Calculated properties

In experiments on bulk SiSbTe3 (R-3), the band gap is 0.6 eV (powder, optical absorption edge). rVV10 gives a freestanding sheet of SiSbTe₃ (R-3) (4-layer) a calculated E_gap of 0.46 eV.